{"formula": "Al₃GaN₃As", "sg": "P3m1, #156", "case": "biaxial ε∥ = -2.4%, (0001) plane", "xc": "DFT-LDA", "remark": "doubtful", "energy relative to the unstrained cell [meV/atom]": 11.15}
{"formula": "Al₂Mo₂Ti", "sg": "P4/mbm, #127", "xc": "HSE06 hybrid DFT", "theoretical band gap [eV]": 0.0}
{"formula": "Zn2SiO4", "sg": "P-3m1", "xc": "GGA-PBEsol", "mean electronic relative permittivity": 3.751, "long-wavelength refractive index (mean over directions)": 1.937, "birefringence (extraordinary less ordinary index)": 0.041, "experimental value": "Zn2SiO4 (willemite, R-3): refractive index 1.691 (at 589 nm); Zn2SiO4 (β): size of the birefringence 0.009 (at 589 nm)"}
{"formula": "SrSi2", "sg": "P63/mmc", "xc": "GGA-PBEsol", "density of states within about 0.4 eV of the Fermi level [states/eV per atom]": 0.385, "shear modulus (Hill average) [GPa]": 27.24, "Young's modulus (Hill average) [GPa]": 70.80, "elastic constant C11 [GPa]": 105.7, "elastic constant C12 [GPa]": 63.82, "elastic constant C13 [GPa]": 45.40}
{"formula": "CsRbSr2As2", "sg": "P4mm", "xc": "LAK", "mean electron effective mass [electron masses]": 0.26}
{"formula": "ScAlSb2S6", "sg": "R3m", "xc": "HSE06+D3(BJ)", "formation energy [eV per atom]": -1.0}
{"formula": "W", "sg": "Im-3m", "xc": "HSE12s+SOC", "theoretical band gap [eV]": 0.0, "experimental value": "band gap 0 eV (a metal, no gap)"}
{"formula": "ordered Ba₀.₅Ca₀.₅Cu₂In", "sg": "Pmm2, #25", "xc": "r2SCAN meta-GGA", "formation energy [eV per atom]": -0.2}